First-principles data

[SG4] orthorhombic KInH2 (potassium indium hydride) (#63): calculated VBM–CBM gap = 1.16 eV
[DFT (LDA)] monoclinic SrZnSb (strontium zinc antimonide) (#12): aggregate shear-wave velocity V_S = 1.859 km s⁻¹, Debye temperature from elastic constants = 206.6 K
[MACE-MPA-0 (machine-learned potential)] HfZrRu2Sb2 (P-4m2), +2.4% uniaxial strain along [110]: lowest optical phonon frequency at Γ (imaginary shown as negative) = 91.29 cm-1
[PET-OMat-S (machine-learned potential)] monoclinic Na2Ga2OSe3 (#5), +1% uniaxial strain parallel to [010]: V/N = 23.3 Å3/atom
[PET-OMAD-S (machine-learned potential)] W2MoRu (Fm-3m): V/N = 15.1 Å3/atom
[PET-MAD-S 1.6 (machine-learned potential)] TaTi5C3N3 (P4mm): C44 = 147.6 GPa, Poisson's ratio (Voigt–Reuss–Hill average) = 0.226, polycrystalline longitudinal elastic wave velocity v_l = 8.468 km s⁻¹, aggregate shear-wave velocity V_S = 5.038 km s⁻¹, Debye temperature from elastic constants = 769.2 K
[PET-OMat-S (machine-learned potential)] cubic Sc6Ga2N (scandium gallium nitride) (#225), (001)-plane biaxial strain: +1%: V/N = 19.3 Å3/atom
[OFR2] trigonal YPd2As2 (yttrium palladium arsenide) (#164): calculated VBM–CBM gap = 0.00 eV
[hybrid DFT (HSE06)] cubic Sr3ZnO (strontium zinc oxide) (#221) (remark: without LO-TO splitting): highest phonon wavenumber at q = 0 (without LO–TO splitting) = 218 cm-1
[DFT-PBEsol] cubic Fr2LuAgI6 (francium lutetium silver iodide) (#225): V/N = 41.1 Å3/atom
[HISS] rhombohedral Sn3Si4C3 (#160), (0001)-plane biaxial strain: +3%: avg. in-plane stress (+ = tension) = 6.452 GPa
[r2SCAN+SOC] monoclinic Ba-Zn-In compound BaZnIn (#12): V/N = 29.3 Å3/atom
[r2SCAN-L] GaAl3N4 (Amm2): calculated min. direct gap = 3.569 eV; vs experimental value: Al0.75Ga0.25N (alloy, wurtzite, P63mc): band gap 5.25 eV (film, 300 K, deep-UV photoluminescence)
[hybrid DFT (HSE06)] hexagonal CSi3 (#187), (0001)-plane biaxial strain: +1.5%: average DOS within approximately ±0.2 eV of the Fermi level = 0.085 states/eV per atom, strain energy = 5.517 meV per atom, avg. in-plane stress (+ = tension) = 3.834 GPa
[WC] orthorhombic CaPtGeSi2 (#42): V/N = 18.4 Å3/atom
[DFT-PBEsol] scheelite-type SrMoO4 (#88), (100)-plane biaxial strain: +3%: V/N = 14.8 Å3/atom; vs experimental value: unstrained SrMoO4 (I41/a): volume 14.55 Å³/atom (diffraction)
[HSEsol] Ti4NbCo (P4/mmm), +6.75% shear strain between [001] and [100]: average DOS within approximately ±0.2 eV of the Fermi level = 0.753 states/eV per atom, electron spin polarization in an energy window around E_F = 3.85 %, max. atomic spin moment m_s = 1.525 μ_B, strain energy = 14.96 meV per atom, shear stress component = 4.204 GPa
[DFT-PBEsol] L12-ordered Au3Cu, (110)-plane biaxial strain: -1% (remark: without LO-TO splitting): highest phonon wavenumber at q = 0 (without LO–TO splitting) = 173 cm-1
[DFT-PBEsol] trigonal Ni-Cd-In compound Ni9CdIn2 (#164): B_0 = 177 GPa
[DFT-PBEsol] trigonal Na2PbSe2 (sodium lead selenide) (#164) (remark: without LO-TO splitting): highest phonon wavenumber at q = 0 (without LO–TO splitting) = 196 cm-1
[PBEsol+U] cubic Y-Cu-Au compound Y2CuAu (#225): V/N = 21.3 Å3/atom
[DFT-PBEsol] monoclinic LiAg2Ga3O6 (lithium silver gallium oxide) (#12) (remark: without LO-TO splitting): highest phonon wavenumber at q = 0 (without LO–TO splitting) = 672 cm-1
[DFT-PBEsol] monoclinic Ca3WO6 (calcium tungsten oxide) (#12): calculated VBM–CBM gap = 3.11 eV; vs experimental value: Ca3WO6 (P21/c): band gap 3.6 eV (powder, diffuse reflectance)
[DFT-PBEsol] monoclinic Nb4C3 (niobium carbide) (#12): V/N = 12.3 Å3/atom
[hybrid DFT (HSE06)] palmierite-type Ba3Nb2O8: calculated VBM–CBM gap = 6.16 eV
[DFT-PBEsol] monoclinic Sc-Mo compound ScMo5 (#12), (001)-plane biaxial strain: -0.75%: lowest optical phonon frequency at Γ (imaginary shown as negative) = 149.3 cm-1
[LAK] tetragonal MgZnS2 (magnesium zinc sulfide) (#122): calculated VBM–CBM gap = 3.85 eV
[MACE-MPA-0 (machine-learned potential)] monoclinic Y4Te3Se4 (#12): B_0 = 42 GPa
[PET-MAD-S 1.6 (machine-learned potential)] tetragonal Cd5S3Te2 (#119): shear modulus (VRH average) = 15.33 GPa, isotropic Young's modulus in the Voigt–Reuss–Hill (VRH) scheme = 41.71 GPa, C11 = 77.38 GPa, C12 = 30.84 GPa, C13 = 43.82 GPa, C33 = 56.72 GPa
[hybrid DFT (HSE06)] CaSnC4N4S4 (C2): mean distance between the tin site and the 8 closest atoms = 2.995 Å
[DFT (LDA)] tetragonal CaMgSi2P4 (#82) (remark: doubtful: it includes the strain energy of another functional's geometry): E_mix (ref. MgSiP2 and CaSiP2, both I-42d) = 46.06 meV per atom
[hybrid DFT (HSE06)] orthorhombic Si5C3Sn2 (#44): average DOS within approximately ±0.4 eV of the Fermi level = 0.196 states/eV per atom